Computed values

formula; space group; method; remark; dS/dΩ of the strongest Raman line with ω > 50 cm⁻¹ (HSE06) [10⁻⁹ per cm and steradian]; total Raman dS/dΩ (HSE06, non-LO modes with ω > 50 cm⁻¹) [10⁻⁹ per cm and steradian]; integrated intensity of the strongest Raman mode normalized to the total spectral area, calculated with HSE06 [%]; highest zone-centre vibrational wavenumber from HSE06, excluding the LO shift [cm-1]; experiment
SbSeI; Pnma; HSE06+D3; -; 12888.9; 50784.1; 25; 225; SbSeI (Pnma): highest zone-centre phonon 206 cm⁻¹ (film, Raman scattering)
SmCs2F5; No. 62; HSE06; relaxed again to an a axis 6% longer than its try's; 7.6; 40.9; 18; 488; -